Relaxed structures from a DFT study of 2H-WSe2 (P63/mmc) with Fe on 4.17% of the W sites (6.7×10²⁰ cm⁻³); bulk layered crystal, periodic array of neutral dopants, at the undoped r2SCAN+rVV10 lattice

They can include metastable forms, forms that only their symmetry keeps from distorting, and reference structures, such as a clean host or a free molecule. Many lattices were held, and may come from another functional.

A doped cell (1 Fe, 48 Se and 23 W atoms, net moment 2 μB), relaxed in r2SCAN+rVV10 on the undoped crystal's lattice:
72
Lattice="-9.9001 -5.7158 0 -9.9001 5.7158 0 0 0 -13.1509" pbc="T T T"
Se -8.269 -4.774 -11.52
Se -13.207 -1.893 -11.545
Se -9.902 -1.897 -11.542
Se -6.592 -1.916 -11.544
Se -11.554 0.934 -11.543
Se -8.243 0.941 -11.545
Se -1.672 0.915 -11.456
Se -14.855 0.965 -11.544
Se -4.968 0.959 -11.543
Se -9.944 3.81 -11.456
Se -6.594 3.805 -11.542
Se -3.193 -1.844 -11.419
W -13.265 -3.771 -9.863
W -9.916 -3.774 -9.863
W -6.599 -3.81 -9.863
W -11.552 -0.957 -9.863
W -8.24 -0.962 -9.863
W -14.853 -0.939 -9.863
W -4.991 -0.921 -9.863
Fe -1.555 -0.898 -9.863
W -9.898 1.829 -9.863
W -13.193 1.854 -9.863
W -6.605 1.906 -9.863
W -8.226 4.731 -9.863
Se -3.193 -1.844 -8.307
Se -1.672 0.915 -8.271
Se -9.944 3.81 -8.271
Se -8.269 -4.774 -8.206
Se -13.207 -1.893 -8.181
Se -9.902 -1.897 -8.184
Se -6.592 -1.916 -8.182
Se -11.554 0.934 -8.183
Se -8.243 0.941 -8.181
Se -14.855 0.965 -8.182
Se -4.968 0.959 -8.183
Se -6.594 3.805 -8.184
Se -13.194 -3.808 -4.957
Se -9.896 -3.808 -4.958
Se -6.596 -3.808 -4.956
Se -18.146 -0.95 -4.958
Se -8.244 -0.95 -4.956
Se -4.942 -0.951 -4.958
Se -14.845 -0.949 -4.956
Se -11.545 -0.95 -4.955
Se -1.643 -0.949 -4.957
Se -13.194 1.912 -4.958
Se -9.895 1.909 -4.957
Se -6.595 1.908 -4.955
W -11.544 -4.761 -3.288
W -8.247 -4.761 -3.288
W -16.496 -1.902 -3.288
W -13.195 -1.903 -3.288
W -9.895 -1.903 -3.288
W -6.593 -1.902 -3.288
W -3.292 -1.901 -3.288
W -14.844 0.957 -3.288
W -11.545 0.958 -3.288
W -8.245 0.956 -3.288
W -4.943 0.955 -3.288
W -9.895 3.814 -3.288
Se -13.194 -3.808 -1.618
Se -9.896 -3.808 -1.618
Se -6.596 -3.808 -1.62
Se -18.146 -0.95 -1.618
Se -8.244 -0.95 -1.62
Se -4.942 -0.951 -1.618
Se -14.845 -0.949 -1.62
Se -11.545 -0.95 -1.62
Se -1.643 -0.949 -1.619
Se -13.194 1.912 -1.618
Se -9.895 1.909 -1.618
Se -6.595 1.908 -1.62

A doped cell (1 Fe, 48 Se and 23 W atoms, net moment 0.1 μB), relaxed in r2SCAN+rVV10 on the undoped crystal's lattice:
72
Lattice="-9.9001 -5.7158 0 -9.9001 5.7158 0 0 0 -13.1509" pbc="T T T"
Se -4.998 0.98 -11.561
Se -8.266 -4.762 -11.526
Se -16.483 -1.893 -11.531
Se -13.197 -1.897 -11.549
Se -9.921 -1.919 -11.543
Se -6.605 -1.912 -11.549
Se -8.252 0.931 -11.531
Se -14.849 0.978 -11.543
Se -11.559 0.966 -11.526
Se -9.877 3.797 -11.506
Se -3.201 -1.794 -11.397
Se -1.697 0.812 -11.397
W -9.911 -3.801 -9.863
W -6.597 -3.805 -9.863
W -11.553 -0.958 -9.863
W -8.261 -0.986 -9.863
W -14.826 -0.926 -9.863
W -5.038 -0.867 -9.863
W -13.214 1.91 -9.863
W -9.878 1.9 -9.863
W -6.607 1.909 -9.863
W -3.418 1.939 -9.863
Fe -11.327 4.635 -9.863
W -8.235 4.747 -9.863
Se -3.201 -1.794 -8.329
Se -1.697 0.812 -8.329
Se -8.266 -4.762 -8.2
Se -16.483 -1.893 -8.195
Se -13.197 -1.897 -8.177
Se -9.921 -1.919 -8.184
Se -6.605 -1.912 -8.177
Se -8.252 0.931 -8.195
Se -14.849 0.978 -8.184
Se -11.559 0.966 -8.2
Se -4.998 0.98 -8.165
Se -9.877 3.797 -8.22
Se -9.893 -3.818 -4.959
Se -14.839 -0.957 -4.956
Se -11.54 -0.957 -4.956
Se -8.241 -0.96 -4.956
Se -4.938 -0.959 -4.958
Se -16.491 1.899 -4.956
Se -13.19 1.903 -4.959
Se -9.89 1.9 -4.958
Se -6.592 1.9 -4.956
Se -3.288 1.898 -4.958
Se -11.539 4.757 -4.958
Se -8.24 4.757 -4.958
W -16.49 -1.91 -3.288
W -13.19 -1.912 -3.288
W -9.891 -1.913 -3.288
W -6.589 -1.911 -3.288
W -18.143 0.946 -3.288
W -14.839 0.948 -3.288
W -11.541 0.949 -3.288
W -8.241 0.946 -3.288
W -4.939 0.946 -3.288
W -1.64 0.944 -3.288
W -13.187 3.806 -3.288
W -9.89 3.805 -3.288
Se -9.893 -3.818 -1.617
Se -14.839 -0.957 -1.619
Se -11.54 -0.957 -1.62
Se -8.241 -0.96 -1.619
Se -4.938 -0.959 -1.618
Se -16.491 1.899 -1.62
Se -13.19 1.903 -1.617
Se -9.89 1.9 -1.618
Se -6.592 1.9 -1.62
Se -3.288 1.898 -1.618
Se -11.539 4.757 -1.618
Se -8.24 4.757 -1.618

A doped cell (1 Fe, 48 Se and 23 W atoms, net moment 2 μB), relaxed in r2SCAN+rVV10 on the undoped crystal's lattice:
72
Lattice="-9.9001 -5.7158 0 -9.9001 5.7158 0 0 0 -13.1509" pbc="T T T"
Se -8.25 -4.763 -11.535
Se -13.196 -1.894 -11.544
Se -9.904 -1.894 -11.544
Se -6.608 -1.914 -11.544
Se -14.862 0.95 -11.544
Se -11.55 0.952 -11.535
Se -8.238 0.95 -11.544
Se -4.95 0.953 -11.535
Se -6.592 3.802 -11.544
Se -3.25 -1.876 -11.444
Se -1.65 0.895 -11.444
Se -9.95 3.839 -11.444
W -13.233 -3.772 -9.863
W -9.868 -3.772 -9.863
W -6.602 -3.811 -9.863
W -14.85 -0.953 -9.863
W -11.55 -0.951 -9.863
W -8.25 -0.953 -9.863
Fe -1.65 -0.953 -9.863
W -18.101 -0.944 -9.863
W -5 -0.944 -9.863
W -13.217 1.858 -9.863
W -9.883 1.858 -9.863
W -6.599 1.904 -9.863
Se -3.25 -1.876 -8.282
Se -1.65 0.895 -8.282
Se -9.95 3.839 -8.282
Se -8.25 -4.763 -8.192
Se -13.196 -1.894 -8.182
Se -9.904 -1.894 -8.182
Se -6.608 -1.914 -8.182
Se -14.862 0.95 -8.182
Se -11.55 0.952 -8.192
Se -8.238 0.95 -8.182
Se -4.95 0.953 -8.192
Se -6.592 3.802 -8.182
Se -9.901 -3.811 -4.958
Se -6.6 -3.811 -4.956
Se -14.85 -0.953 -4.956
Se -11.55 -0.952 -4.956
Se -8.25 -0.953 -4.956
Se -4.949 -0.953 -4.958
Se -1.65 -0.953 -4.957
Se -13.2 1.907 -4.958
Se -9.9 1.907 -4.958
Se -6.6 1.905 -4.956
Se -3.299 1.904 -4.958
Se -8.251 4.762 -4.958
W -8.252 -4.764 -3.288
W -13.2 -1.906 -3.288
W -9.9 -1.906 -3.288
W -6.599 -1.905 -3.288
W -3.299 -1.905 -3.288
W -14.849 0.953 -3.288
W -11.55 0.954 -3.288
W -8.251 0.953 -3.288
W -4.948 0.952 -3.288
W -1.65 0.951 -3.288
W -9.901 3.811 -3.288
W -6.601 3.811 -3.288
Se -9.901 -3.811 -1.618
Se -6.6 -3.811 -1.62
Se -14.85 -0.953 -1.62
Se -11.55 -0.952 -1.62
Se -8.25 -0.953 -1.62
Se -4.949 -0.953 -1.618
Se -1.65 -0.953 -1.618
Se -13.2 1.907 -1.618
Se -9.9 1.907 -1.618
Se -6.6 1.905 -1.62
Se -3.299 1.904 -1.618
Se -8.251 4.762 -1.618

A doped cell (1 Fe, 48 Se and 23 W atoms, net moment 2 μB), relaxed in r2SCAN+rVV10 on the undoped crystal's lattice:
72
Lattice="-9.9001 -5.7158 0 -9.9001 5.7158 0 0 0 -13.1509" pbc="T T T"
Se -11.543 -4.747 -11.525
Se -13.19 -1.888 -11.544
Se -9.895 -1.887 -11.543
Se -6.612 -1.925 -11.544
Se -18.164 0.934 -11.524
Se -14.865 0.938 -11.544
Se -8.221 0.937 -11.544
Se -4.921 0.935 -11.523
Se -11.543 0.971 -11.523
Se -13.213 3.792 -11.525
Se -9.872 3.793 -11.523
Se -6.573 3.791 -11.544
W -13.182 -3.773 -9.865
W -9.903 -3.773 -9.866
W -14.843 -0.958 -9.866
W -8.242 -0.958 -9.865
W -4.975 -0.99 -9.866
W -11.543 -0.945 -9.865
W -16.504 1.893 -9.865
W -13.236 1.886 -9.865
W -9.85 1.885 -9.865
W -6.581 1.893 -9.866
W -8.209 4.727 -9.865
Fe -11.545 4.757 -9.863
Se -11.543 -4.745 -8.205
Se -13.191 -1.887 -8.187
Se -9.895 -1.888 -8.187
Se -6.612 -1.924 -8.187
Se -18.164 0.934 -8.207
Se -14.865 0.937 -8.187
Se -8.221 0.937 -8.186
Se -4.921 0.934 -8.208
Se -11.543 0.971 -8.207
Se -13.215 3.792 -8.204
Se -9.873 3.793 -8.207
Se -6.573 3.791 -8.187
Se -9.901 -3.811 -4.958
Se -6.601 -3.811 -4.957
Se -14.85 -0.952 -4.956
Se -11.55 -0.952 -4.957
Se -8.25 -0.953 -4.956
Se -4.949 -0.953 -4.958
Se -1.65 -0.952 -4.958
Se -13.2 1.906 -4.958
Se -9.9 1.906 -4.959
Se -6.599 1.905 -4.957
Se -3.3 1.905 -4.958
Se -8.251 4.763 -4.958
W -8.251 -4.764 -3.289
W -13.2 -1.906 -3.288
W -9.9 -1.906 -3.289
W -6.599 -1.905 -3.289
W -3.3 -1.905 -3.289
W -14.849 0.954 -3.289
W -11.55 0.954 -3.289
W -8.251 0.954 -3.289
W -4.949 0.952 -3.288
W -1.65 0.953 -3.289
W -9.9 3.811 -3.289
W -6.601 3.811 -3.289
Se -9.901 -3.811 -1.619
Se -6.601 -3.811 -1.621
Se -14.85 -0.952 -1.621
Se -11.55 -0.952 -1.62
Se -8.25 -0.952 -1.621
Se -4.949 -0.953 -1.619
Se -1.65 -0.953 -1.619
Se -13.2 1.906 -1.619
Se -9.9 1.907 -1.619
Se -6.6 1.905 -1.62
Se -3.299 1.905 -1.619
Se -8.251 4.763 -1.619
